Calculated properties

[r2SCAN+rVV10] SrCaSn2O6 (space group Pmc2_1), in the unit cell of SrCaPb2O6: computed lowest direct bandgap = 2.016 eV
[GGA-PBEsol] KScSSe (space group P3m1): density = 3.124 g cm⁻³, average distance from each atom to its closest neighbor = 2.712 Å, a-axis lattice constant = 3.889 Å, c-axis lattice parameter = 7.918 Å, average nearest-neighbor distance at the 4-coordinate K site = 3.063 Å
[r2SCAN meta-GGA] Zn2ZrO4 (space group Pbam): computed band gap = 3.26 eV
[HSE06+D3] Ga2PbBr6 (space group R3), -3% (0001) biaxial strain: volume = 33.9 Å³ per atom
[PBEsol+DMFT] LiBa4CuC2O10 (space group I-42m): largest screened d-shell local moment in the paramagnetic phase = 0.013 Bohr magnetons, largest instantaneous d-shell magnetic moment = 0.808 Bohr magnetons
[PET-MAD-S 1.6 (machine-learned potential)] ZnO (zinc(II) oxide) (space group P6_3mc): minimum optical phonon frequency ω_min at the Γ point (imaginary modes negative) = 30.15 cm^-1
[r2SCAN meta-GGA] BaMg2Sb2 (space group C2/c): density = 4.447 g cm⁻³, average distance from each atom to its closest neighbor = 2.957 Å, a-axis lattice constant = 11.63 Å, length of lattice vector b = 8.646 Å, c-axis lattice parameter = 8.178 Å, β (conventional cell) = 128.7 deg; vs measured: BaMg2Sb2 (Al2CaSi2 type, P-3m1): density = 4.47 g/cm³ (X-ray density)
[GGA-PBEsol] Hf2NbC3 (space group P-3m1), [0001] axis strained uniaxially by -0.8%: computed band gap = 0.00 eV
[GGA-PBEsol] Al3As2Sb (space group I-4m2), +0.75% biaxial strain in the (110) plane (remark: without LO-TO splitting): maximum zone-center phonon frequency (no LO-TO splitting) = 364 cm^-1
[SG4] MgZrIrTl (space group F-43m): C44 = 83.04 GPa, ν (Hill average) = 0.376
[r2SCAN meta-GGA] AgCu2PSe4 (space group I-42m): conduction-band effective mass = 0.09 m0
[GGA-PBEsol] Tl3In2Cl2Br3 (space group Cm), -2.4% (001) biaxial strain: minimum optical phonon frequency ω_min at the Γ point (imaginary modes negative) = 26.54 cm^-1
[DD-r2SCANH] Ba2SrV2O8 (space group R-3m): computed lowest direct bandgap = 7.001 eV
[HSE06 hybrid DFT] SrTiP2O8 (space group P-3): volume = 12.9 Å³ per atom; vs measured: SrTiP2O8 (C2/c): volume = 12.90 Å³/atom (293 K, diffraction)
[SevenNet-0 (machine-learned potential)] SrMgGa3 (space group I-4m2): volume = 22.6 Å³ per atom
[GGA-PBEsol] TiSn2O6 (space group P-31m), on the lattice of ZrSn2O6: ε_∞ (isotropic average) = 6.373, directionally averaged long-wavelength refractive index = 2.524, birefringence n_∥ − n_⊥ relative to the optic axis = 0.076